Calculated properties

Calculations on AlB2-type CaSi₂ with r²SCAN yield a volume of 20 Å³ per atom. When CaSi2 (P-3m1) is measured, the volume is 22.25 Å³/atom (diffraction).

With GGA-PBEsol, we obtain for GaAlO₃ (R3m, #160) (+1.6% biaxial strain in the (11-20) plane) a relative change in the (112̄0) interplanar spacing of -1.295 %.